Computed values

HfZr3O8 (Pmm2, No. 25), (010) biaxial strain, ε = +1.5% | DFT (PBE) | volume 11.7 Å³ per atom
Sc4FeAu9Si7 (P-6) | DFT (PBE) | volume 18.0 Å³ per atom
SrTiO3 (strontium titanium oxide) (P4mm, No. 99) | vdW-DF | volume 12.7 Å³ per atom [expt.: SrTiO3 (Pm-3m): volume 11.85 Å³/atom (diffraction)]
MgSnO2 (P4mm, No. 99) | PBE+D3 | volume 17.3 Å³ per atom
SnWS4 (P2/m, No. 10), at 3 GPa | rev-vdW-DF2 | volume 19.7 Å³ per atom
GaN (R-3m) | DFT (PBE) | volume 12.5 Å³ per atom [expt.: GaN (P63mc): volume 11.52 Å³/atom (diffraction)]
WRh (Pm-3m, No. 221) | PET-OMat-S (machine-learned potential) | volume 15.4 Å³ per atom
ZnHgSSe (P3m1, No. 156), at 0.5 GPa | DFT (PBE) | volume 25.0 Å³ per atom
Nb3CN2 (C2/m, No. 12), ε_[001] = +3.6%, uniaxial | PET-MAD-S 1.6 (machine-learned potential) | volume 11.2 Å³ per atom
Mo2SeTe3 (P-3m1, No. 164), ordered, space group P-3m1, 20% unlike pairs | DFT-LDA | volume 23.4 Å³ per atom
PbHfO3 (lead hafnate) (R3m, No. 160), (0001) biaxial strain, ε = -1% | PET-OMat-S (machine-learned potential) | volume 14.4 Å³ per atom [expt.: unstrained PbHfO3 (Pbam): volume 14.12 Å³/atom (diffraction)]
Hg3Zn3S5Se (P3m1), -1% biaxial strain in the (0001) plane | DFT (PBEsol) | volume 22.4 Å³ per atom
AlB3N4 (Imm2, No. 44), at 4.5 GPa | GFN1-xTB (tight binding) | volume 9.3 Å³ per atom
Cu2ZnSnS4 (copper zinc tin sulfide) (I-4, No. 82), ε_[001] = -0.75%, uniaxial | DFT (PBE) | volume 20.6 Å³ per atom [expt.: unstrained Cu2ZnSnS4 (I-4): volume 20.02 Å³/atom (293 K, diffraction)]
BiFeO3 (BFO) (R3m, No. 160) | PET-OMat-S (machine-learned potential) | volume 13.5 Å³ per atom [expt.: BiFeO3 (R3c): volume 12.40 Å³/atom (10 K, diffraction)]
Ga2BP3 (Cc) | PET-OMAD-S (machine-learned potential) | volume 16.7 Å³ per atom
tetragonal BaO2 (I4/mmm), +2% uniaxial strain along [100] | DFT (PBEsol) | volume 16.1 Å³ per atom [expt.: unstrained BaO2 (I4/mmm): volume 16.52 Å³/atom (diffraction)]
HfZrTi2N4 (Cmmm, No. 65) | r2SCAN meta-GGA | volume 10.8 Å³ per atom
CoGe (cobalt monogermanide) (Pm-3m, No. 221) | DFT (PBE) | volume 12.6 Å³ per atom
Ge2SeTe (Cm, No. 8), ordered, space group Cm, 50% unlike pairs | DFT (PBEsol) | volume 23.9 Å³ per atom
magnesium scandium sulfide thiospinel, I41/amd symmetry prior to optimization | PET-OMat-S (machine-learned potential) | volume 21.9 Å³ per atom [expt.: volume 21.43 Å³/atom (diffraction)]
NbMoS2Se2 (P3m1, No. 156) | GFN1-xTB (tight binding) | volume 17.6 Å³ per atom
NbW3CrN5 (P3m1, No. 156) | MACE-MPA-0 (machine-learned potential) | volume 9.8 Å³ per atom
Mg2GeO4 (magnesium orthogermanate) (P-3m1, No. 164), ε_[11-20] = -1.6%, uniaxial | rigid-ion Morse (force field) | volume 11.3 Å³ per atom [expt.: unstrained Mg2GeO4 (Fd-3m): volume 10.01 Å³/atom (diffraction)]
B2 CoFe (Pm-3m, No. 221), at 7.5 GPa | SCAN | volume 10.9 Å³ per atom [expt.: CoFe (Pm-3m) at ambient pressure: volume 11.66 Å³/atom (diffraction)]
AuAg3Sn4 (C2/m, No. 12) | DFT (PBE) | volume 24.2 Å³ per atom
thortveitite-type magnesium pyroarsenate | DFT (PBEsol) | volume 11.9 Å³ per atom [expt.: volume 11.77 Å³/atom (diffraction)]
Al2SbAs (Pmn21) | MACE-MPA-0 (machine-learned potential) | volume 26.3 Å³ per atom
Hg6S2SeTe3 (Cm, No. 8) | DFT-LDA | volume 29.5 Å³ per atom
PbSnO2S (P4/mmm, No. 123) | DFT (PBE) | volume 17.6 Å³ per atom
YInGa2O6 (P-3m1, No. 164) | vdW-DF | volume 12.9 Å³ per atom
Rb2SeCl3I3 (R3m, No. 160) | DFT (PBEsol) | volume 35.1 Å³ per atom